Calculated properties

Within LDA, the (100) surface plane of cobalt ditelluride (CoTe2) (C2/m) (film 9.6 angstroms in thickness) is found to have a near-Fermi-level density of states (DOS, window half-width ≈ 0.2 eV) of 0.645 states/eV per atom. A (101) film of W2Cr (about 12 Å thick ({310} on the underlying cubic axes), with Mo for the outermost W) was studied in r2SCAN, where its electron work function equals 3.5 eV. Within PBEsol, zirconium tantalum germanide (Zr2TaGe2) (P4/mbm) is found to have a formation energy per atom of -0.8 eV atom⁻¹. ZrNi6Pt2 (Immm) was studied in SevenNet-0 (machine-learned potential), where its bulk elastic modulus equals 190 GPa. L12 MnNi3 was studied in MS-PBEl, where its near-Fermi-level density of states (DOS, window half-width ≈ 0.4 eV) equals 0.703 states/eV per atom, its spin polarization around the Fermi energy equals -2.88 % and its largest on-site spin moment equals 3.556 μ_B. When MnNi3 (Pm-3m) is measured, the ordered moment is 3.2 μB (for Mn, ordered alloy). The (110) surface plane of tetragonal germanium monophosphide (film 7.5 angstroms in thickness) was studied in HSE06 (remark: doubtful: it includes the strain energy of another functional's geometry), where its surface energy equals 0.6 J/m2. A neutral O monovacancy (site 3 of 4) in hafnium tungsten titanium oxide (HfW2TiO8) (Cmm2) (supercell of 24 atoms) was studied in PBEsol, where its near-Fermi-level density of states (DOS, window half-width ≈ 0.4 eV) equals 0.392 states/eV per atom. FePd2SeS (Ima2) was studied in PET-OMat-S (machine-learned potential), where its G_H equals 43.81 GPa, its VRH-averaged elastic modulus E equals 116.7 GPa, its highest zone-center phonon frequency of the computed cell equals 390.8 cm^-1, its enthalpy of mixing ΔH_mix from the Ibam end members FePd2Se2 and FePd2S2 equals 5.388 meV atom⁻¹, its ν_VRH equals 0.332 and its longitudinal sound velocity v_l (polycrystalline) equals 4.608 km/s. A neutral La-on-Ir antisite (site 3 of 3) in La2Ir4RhGe3 (P-4m2) (30-atom cell) was studied in HSE12s, where its near-Fermi-level density of states (DOS, window half-width ≈ 0.4 eV) equals 0.432 states/eV per atom. Within r2SCAN+D3(BJ), a nanosheet of lutetium indium iodide (LuInI6) (C2) (thickness 1 layer) is found to have a conduction band minimum below the vacuum level of 4.5 eV. Within mBEEF, the (010) surface plane of Sc2HfNiCu2Al3 (Amm2) (film 6.0 angstroms in thickness) (remark: doubtful: it includes the strain energy of another functional's geometry) is found to have a surface energy of 1.7 J/m2. Mo substituting for Pt in L12 TiPt3 (Pm-3m) (1 in 24) was studied in rev-vdW-DF2 (remark: doubtful), where its near-Fermi-level density of states (DOS, window half-width ≈ 0.4 eV) equals 0.555 states/eV per atom. Ca8Mg2Rh (C2/m) was studied in r2SCAN, where its near-Fermi-level density of states (DOS, window half-width ≈ 0.4 eV) equals 0.871 states/eV per atom. Within B3LYP, Sb substituting for Ta in NiTa2O6 (P42/mnm) (1 in 8) is found to have a calculated max. energy gap near E_F of 4.411 eV, a calculated electronic gap between occupied and empty levels of 4.411 eV, a M_tot per cell of 8 μ_B and a largest on-site spin moment of 1.729 μ_B. Within MACE-MPA-0 (machine-learned potential), tungsten dinitride (WN2) (P6422) is found to have an average volume per atom of 21 Å³ per atom. Experiment gives WN2 (R-3m) a volume of 13.18 Å³/atom (diffraction). Within PBEsol, Nb2RuAl3 intermetallic (P63/mmc) is found to have a near-Fermi-level density of states (DOS, window half-width ≈ 0.4 eV) of 0.658 states/eV per atom, a G_H of 94.85 GPa, a VRH-averaged elastic modulus E of 241.6 GPa, a second-order elastic constant C11 of 294.3 GPa, a second-order elastic constant C12 of 100.1 GPa and a second-order elastic constant C13 of 133.2 GPa. Within PET-OMat-S (machine-learned potential), yttrium cobalt silicide (YCo2Si2) (I4/mmm) is found to have an average volume per atom of 15 Å³ per atom. Within LDA, Y2Rh2Zn (Immm) (remark: doubtful: it includes the strain energy of another functional's geometry) is found to have a formation energy per atom of -0.8 eV atom⁻¹. Within r2SCAN, the (100) surface of Y2HfGa2 (P4/mbm) (18.2 Å film) is found to have a near-Fermi-level density of states (DOS, window half-width ≈ 0.2 eV) of 0.927 states/eV per atom. The (001) surface plane of elemental iron (Fe) (Fm-3m) (film 6.8 angstroms in thickness) was studied in PBEsol (remark: doubtful), where its total magnetic moment per atom equals 2.5 Bohr magnetons per atom. Within rev-vdW-DF2, the (001) surface of Mg4ZnIn5 (P-1) (13.5 Å film) is found to have an electron work function of 4.0 eV. A (100) film of HfTi2Al2 (about 7 Å thick (on the ordered crystal's own axes), with Mg for the outermost Al) was studied in HSE12s (remark: doubtful), where its electron work function equals 3.8 eV. A (001) film of NbRh (about 11 Å thick) was studied in HISS, where its calculated band gap equals 0.0 eV. Lu substituting for Zr (6-fold site) in hexagonal ZrO (P-62m) (1 in 18) was studied in r2SCAN+SOC (remark: doubtful: it includes the strain energy of another functional's geometry), where its substitution energy E_sub equals -0.4 eV.